[DFT (r2SCAN)] AgTbTe2 (P-421m) (remark: 4f levels left out): calculated minimum direct band gap = 1.14 eV
[hybrid DFT (HSE06)] CuGaS3Zn (I-42d): calculated minimum direct band gap = 2.31 eV, calculated electronic band gap Eg with SOC included = 2.31 eV, ρ = 4.23 g/cm3, E_hull (compound itself excluded from the hull) = 4 meV atom⁻¹
[hybrid DFT (HSE06)] GeO6V2 (P-1): calculated minimum direct band gap = 2.44 eV, ρ = 4.83 g/cm3, E_hull (compound itself excluded from the hull) = 52 meV atom⁻¹
[hybrid DFT (HSE06)] O2PbSn (Pmmn): calculated minimum direct band gap = 0.89 eV
[hybrid DFT (HSE06)] BaO4Pb3 (P-62c): calculated minimum direct band gap = 2.92 eV
[DFT (r2SCAN)] 8H-CSi (P63mc): calculated minimum direct band gap = 3.27 eV; vs observed: CSi (3C, F-43m): smallest direct gap 6.0 eV (298 K)
[hybrid DFT (HSE06)] S2Sr (I4/mcm): calculated minimum direct band gap = 3.03 eV
[hybrid DFT (HSE06)] CdAlSbTe (Pca21): calculated minimum direct band gap = 1.91 eV, calculated electronic band gap Eg with SOC included = 1.69 eV
[hybrid DFT (HSE06)] Ag3S4Sb (Pmn21): calculated minimum direct band gap = 1.33 eV, calculated electronic band gap Eg with SOC included = 1.32 eV, ρ = 4.83 g/cm3, E_hull (compound itself excluded from the hull) = -9 meV atom⁻¹
[hybrid DFT (HSE06)] AlNbO4 (I41md): calculated minimum direct band gap = 3.76 eV, ρ = 4.97 g/cm3, E_hull (compound itself excluded from the hull) = 77 meV atom⁻¹
[hybrid DFT (HSE06)] CdCu2SSe3Sn (Cm): calculated minimum direct band gap = 0.76 eV, calculated electronic band gap Eg with SOC included = 0.70 eV
[hybrid DFT (HSE06)] GeC6P2H18Cl4 (P21/c): calculated minimum direct band gap = 4.30 eV
[hybrid DFT (HSE06)] ternary skutterudite Ge3Ir2S3 (R-3): calculated minimum direct band gap = 1.83 eV, calculated electronic band gap Eg with SOC included = 1.59 eV
[hybrid DFT (HSE06)] FeSbS (P21/c): calculated minimum direct band gap = 1.67 eV
[hybrid DFT (HSE06)] BaCdS2 (Pnma): calculated minimum direct band gap = 2.66 eV, calculated electronic band gap Eg with SOC included = 2.66 eV
[DFT (PBEsol)] tetragonal CdP2: calculated minimum direct band gap = 1.52 eV; vs observed: band gap 2.02 eV (single crystal, 293 K)
[hybrid DFT (HSE06)] AgZn2AlSe4 (I-42m): calculated minimum direct band gap = 2.26 eV
[hybrid DFT (HSE06)] AlTaO4 (Pbcn): calculated minimum direct band gap = 5.03 eV, calculated electronic band gap Eg with SOC included = 4.98 eV
[hybrid DFT (HSE06)] BiMgSe4Y (P2/m): calculated minimum direct band gap = 2.18 eV, calculated electronic band gap Eg with SOC included = 1.63 eV
[hybrid DFT (HSE06)] BeCl4Cu2 (I-42m): calculated minimum direct band gap = 4.05 eV
[hybrid DFT (HSE06)] CdMg4Se5 (P3m1): calculated minimum direct band gap = 2.58 eV
[hybrid DFT (HSE06)] Ca2FN (R-3m): calculated minimum direct band gap = 3.11 eV, ρ = 3.03 g/cm3, E_hull (compound itself excluded from the hull) = -58 meV atom⁻¹
[hybrid DFT (HSE06)] NO6Ta3 (Cm): calculated minimum direct band gap = 3.73 eV, calculated electronic band gap Eg with SOC included = 3.34 eV
[hybrid DFT (HSE06)] CuAu-type CuInS2: calculated minimum direct band gap = 1.15 eV; vs observed: CuInS2 (chalcopyrite, I-42d): band gap 1.5 eV (298 K)
[hybrid DFT (HSE06)] Al2Mg3Se6 (R-3m): calculated minimum direct band gap = 2.18 eV, calculated electronic band gap Eg with SOC included = 2.04 eV
[hybrid DFT (HSE06)] K5O4Sc (Pmmn): calculated minimum direct band gap = 3.68 eV
[DFT (r2SCAN)] beta-Al2O5Ti: calculated minimum direct band gap = 3.72 eV
[DFT (r2SCAN)] monoclinic LiVO3 (C2/c): calculated minimum direct band gap = 3.54 eV; vs observed: band gap 3.1 eV (powder, 295 K, diffuse reflectance)
[hybrid DFT (HSE06)] Y2Si3O3N4 (P-421m): calculated minimum direct band gap = 4.81 eV, calculated electronic band gap Eg with SOC included = 4.11 eV, ρ = 4.32 g/cm3, E_hull (compound itself excluded from the hull) = 35 meV atom⁻¹
[hybrid DFT (HSE06)] CuMnGaS3 (C2221): calculated minimum direct band gap = 2.63 eV
[hybrid DFT (HSE06)] Li2S4SiSn (I-42m): calculated minimum direct band gap = 2.56 eV, calculated electronic band gap Eg with SOC included = 2.32 eV
[hybrid DFT (HSE06)] BiN9 (P-1): calculated minimum direct band gap = 3.06 eV, calculated electronic band gap Eg with SOC included = 2.46 eV